DFT results

## TaW2C3 (Pm)
rev-vdW-DF2 results
volume: 11 Å³/atom

## In2AgAu5O4 (Pm)
r2SCAN results
volume: 19 Å³/atom

## Cd4Zn4Se3Te5 (Pm)
PET-OMat-S (machine-learned potential) results
volume: 30 Å³/atom

## delta′-niobium nitride
r2SCAN results
volume: 11 Å³/atom
experimental value: volume = 10.55 Å³/atom (diffraction)

## CdZn2SSe2 (Cm)
Stillinger-Weber (force field) results
volume: 23 Å³/atom

## KNaLa2Ti4O12 (Imm2)
PBE results
volume: 12 Å³/atom

## NiAgIn4 (I422)
SevenNet-0 (machine-learned potential) results
volume: 21 Å³/atom

## HfZrSi4 (Amm2)
PBE results
volume: 17 Å³/atom

## Ta3Sn (Pm-3n)
PET-OMat-S (machine-learned potential) results
volume: 19 Å³/atom
experimental value: volume = 18.36 Å³/atom (diffraction)

## HfZrSiGeO8 (I-4m2)
PBE results
volume: 12 Å³/atom

## SiGe5C6 (P31m)
LDA results
volume: 11 Å³/atom

## lanthanum oxytelluride (I4/mmm)
PBE results
volume: 23 Å³/atom
experimental value: volume = 22.13 Å³/atom (diffraction)

## chalcopyrite silver gallium selenide
PBEsol results
volume: 24 Å³/atom
experimental value: volume = 24.26 Å³/atom (diffraction)

## CsK3 (P4/mmm)
PBEsol results
volume: 78 Å³/atom

## KHg2 (Imma)
PET-MAD-S 1.6 (machine-learned potential) results
volume: 32 Å³/atom
experimental value: volume = 30.55 Å³/atom (diffraction)

## alpha-quartz-type GaAsO4 (P3121)
r2SCAN results
volume: 14 Å³/atom
experimental value: volume = 13.63 Å³/atom (293 K, diffraction)

## Mg4I5Br3 (Cm)
LDA results
volume: 30 Å³/atom

## InGa2AlO6 (R3)
MACE-MPA-0 (machine-learned potential) results
volume: 10 Å³/atom

## CdAs2 (I4122)
PET-OMat-S (machine-learned potential) results
volume: 27 Å³/atom

## WMoS2Se2 (Cm)
PBE+D3(BJ) results
volume: 19 Å³/atom

## AlGa (P4/mmm)
PBE results
volume: 18 Å³/atom

## InGaSb2 (Pmn21)
LDA results
volume: 31 Å³/atom

## BiSbSTe2 (Cm)
LDA results
volume: 29 Å³/atom

## SiGe3N4O2 (P1)
MACE-MPA-0+D3(BJ) (machine-learned potential) results
volume: 13 Å³/atom